[PBEsol] Ru2TaTi [P-6m2]: formation energy = -0.12 eV/atom
[PW91] WMoSi [R3m]: formation energy = 0.20 eV/atom
[LDA] Ga2Ca [R-3m]: formation energy = -0.24 eV/atom [measured: Ga2Ca (P63/mmc): formation enthalpy = -116 kJ/mol (give or take 0.05, at 298 K, by liquid-gallium solution calorimetry)]
[PBEsol] SnAg3 [Pm-3m]: formation energy = -0.03 eV/atom [measured: SnAg3 (ε, Pmmn): formation enthalpy = -16.7 kJ/mol (298 K, nominal composition Ag0.744Sn0.256, tin solution calorimetry)]